First-principles data

compound & symmetry & case & measured & method & remark & result \\
\hline
Ir$_2$Rh$_3$Ag & P3m1 & - & - & r2SCAN & - & electronic density of states near the Fermi level (within about 0.2 eV) 1.240 states/eV per atom \\
TaMo$_2$ & Cmmm & - & - & r2SCAN & - & electronic density of states near the Fermi level (within about 0.2 eV) 0.471 states/eV per atom \\
MgScAl6 & P4/mmm & - & - & LAK & - & electronic density of states near the Fermi level (within about 0.2 eV) 0.343 states/eV per atom \\
YZnSn & P6$_3$/mmc & +1% biaxial strain in the (0001) plane, other dimensions held & - & r2SCAN & - & electronic density of states near the Fermi level (within about 0.2 eV) 0.453 states/eV per atom; strain-induced change in total energy 2.761 meV/atom; average in-plane stress (tensile positive) 1.812 GPa \\
Ti$_6$Y$_2$N & P$\bar{3}$m1 & - & - & mTASK & - & electronic density of states near the Fermi level (within about 0.2 eV) 0.838 states/eV per atom \\
IrNiCu$_2$ & C2/m & +2% biaxial strain in the (100) plane, other dimensions held & - & PBEsol & - & electronic density of states near the Fermi level (within about 0.2 eV) 1.095 states/eV per atom; average electron speed at the Fermi level 2.606 10⁵ m/s; strain-induced change in total energy 16.42 meV/atom; average in-plane stress (tensile positive) 10.30 GPa \\
V$_2$Ru$_3$Ir$_3$ & R$\bar{3}$m & - & - & r2SCAN+SOC & - & electronic density of states near the Fermi level (within about 0.2 eV) 0.762 states/eV per atom \\
RhPd & I4$_1$/amd & +3% uniaxial strain along [001] & - & LAK & - & electronic density of states near the Fermi level (within about 0.2 eV) 1.660 states/eV per atom; average electron speed at the Fermi level 3.073 10⁵ m/s \\
BaRu$_2$SnO$_6$ & P4/mmm & - & - & HSE06 & - & electronic density of states near the Fermi level (within about 0.2 eV) 0.127 states/eV per atom; spin polarization around the Fermi energy -97.87 %; maximum local spin moment 1.368 μ_B \\
SrCu$_2$SnSb$_2$ & P$\bar{3}$m1 & - & - & r2SCAN & - & electronic density of states near the Fermi level (within about 0.2 eV) 0.153 states/eV per atom; arithmetic mean of the Voigt and Reuss shear moduli 25.04 GPa; polycrystalline Young's modulus (Hill) 65.33 GPa; elastic modulus C$_{11}$ 106.6 GPa; elastic modulus C$_{12}$ 56.45 GPa; elastic modulus C$_{13}$ 35.42 GPa \\
Y5Cu4Ga & P4/mmm & at 1 GPa & - & r2SCAN & - & electronic density of states near the Fermi level (within about 0.2 eV) 0.566 states/eV per atom \\
TiV5Cr2 & I4/mmm & on the lattice of TiV5W2 & - & r2SCAN & doubtful & electronic density of states near the Fermi level (within about 0.2 eV) 1.386 states/eV per atom; spin polarization around the Fermi energy 26.54 %; maximum local spin moment 2.265 μ_B \\
SrPdAgAsSb & P4/nmm & on the lattice of SrPdCuAsSb & - & MS-B86bl & - & electronic density of states near the Fermi level (within about 0.2 eV) 0.341 states/eV per atom \\
Ti4Mo3 & Cm & +2% biaxial strain in the (010) plane & - & HSE06 & - & electronic density of states near the Fermi level (within about 0.2 eV) 0.763 states/eV per atom; strain-induced change in total energy 11.50 meV/atom; average in-plane stress (tensile positive) 5.363 GPa \\
ZrIrGa5 & P4/mmm & +2% biaxial strain in the (001) plane & - & LDA & - & electronic density of states near the Fermi level (within about 0.2 eV) 0.419 states/eV per atom \\
L10 FePt & P4/mmm & - & ordered moment 2.8 μB (for Fe, by neutron diffraction, on a bulk sample) & TPSS & - & electronic density of states near the Fermi level (within about 0.2 eV) 0.616 states/eV per atom; average electron speed at the Fermi level 5.459 10⁵ m/s; spin polarization around the Fermi energy -42.43 %; maximum local spin moment 3.059 μ_B \\
LaAg3AuSi2 & Amm2 & - & - & PBEsol & doubtful: the k-mesh, or the interpolation on it, may be too coarse & electronic density of states near the Fermi level (within about 0.2 eV) 0.319 states/eV per atom \\
PdSn$_3$ & Pmmn & +1% biaxial strain in the (001) plane, other dimensions held & - & optB88-vdW & doubtful: the k-mesh, or the interpolation on it, may be too coarse & electronic density of states near the Fermi level (within about 0.2 eV) 0.471 states/eV per atom \\
Ca$_2$Cd$_4$Zn$_3$Ga & P$\bar{4}$m2 & - & - & r2SCAN & doubtful & electronic density of states near the Fermi level (within about 0.2 eV) 0.405 states/eV per atom \\
MoAl$_2$ & I4/mmm & - & - & PBEsol & - & electronic density of states near the Fermi level (within about 0.2 eV) 0.922 states/eV per atom; average electron speed at the Fermi level 3.042 10⁵ m/s \\
IrSi & Pm$\bar{3}$m & - & - & LDA & - & electronic density of states near the Fermi level (within about 0.2 eV) 1.142 states/eV per atom; average electron speed at the Fermi level 3.250 10⁵ m/s \\
HfNiGa & P$\bar{6}$2m & +2% uniaxial strain along [0001] & - & r2SCAN & - & electronic density of states near the Fermi level (within about 0.2 eV) 0.351 states/eV per atom \\
TaAsS & P4/nmm & - & - & SCAN & - & electronic density of states near the Fermi level (within about 0.2 eV) 0.656 states/eV per atom \\
Co$_2$AuSn$_4$ & R$\bar{3}$m & at 2.5 GPa & - & LDA & - & electronic density of states near the Fermi level (within about 0.2 eV) 0.508 states/eV per atom \\
CrB-type ScSi & - & +3% biaxial strain in the (100) plane, other dimensions held & - & rSCAN & - & electronic density of states near the Fermi level (within about 0.2 eV) 0.524 states/eV per atom; average electron speed at the Fermi level 4.414 10⁵ m/s \\
Mo$_2$Ir$_3$Co$_3$ & Pm & +1% uniaxial strain along [100] & - & PBEsol & - & electronic density of states near the Fermi level (within about 0.2 eV) 0.821 states/eV per atom; spin polarization around the Fermi energy 6.71 %; maximum local spin moment 0.593 μ_B; strain-induced change in total energy 1.637 meV/atom; axial stress under uniaxial loading (tensile positive) 4.153 GPa \\
PdSn & P6/mmm & on the lattice of AgSn & - & r2SCAN & doubtful & electronic density of states near the Fermi level (within about 0.2 eV) 0.660 states/eV per atom \\
antiperovskite Sc3InN & Pm-3m & at 4.5 GPa & - & WC & - & electronic density of states near the Fermi level (within about 0.2 eV) 0.442 states/eV per atom \\
NaCl-type NpN & - & - & ordered moment 1.4 μB (for Np) & MS-PBEl & - & electronic density of states near the Fermi level (within about 0.2 eV) 1.886 states/eV per atom; average electron speed at the Fermi level 1.742 10⁵ m/s; spin polarization around the Fermi energy 69.44 %; maximum local spin moment 2.831 μ_B \\
ReNi$_7$ & Fm$\bar{3}$m & - & - & AM05 & - & electronic density of states near the Fermi level (within about 0.2 eV) 1.633 states/eV per atom; spin polarization around the Fermi energy -16.31 %; maximum local spin moment 0.391 μ_B \\
Mg2ScZn & I4/mmm & - & - & r2SCAN & - & electronic density of states near the Fermi level (within about 0.2 eV) 0.420 states/eV per atom \\
Sc$_2$FeRuCo$_4$C$_2$ & I4/mmm & - & - & SOGGA & - & electronic density of states near the Fermi level (within about 0.2 eV) 0.492 states/eV per atom; spin polarization around the Fermi energy -49.83 %; maximum local spin moment 0.658 μ_B \\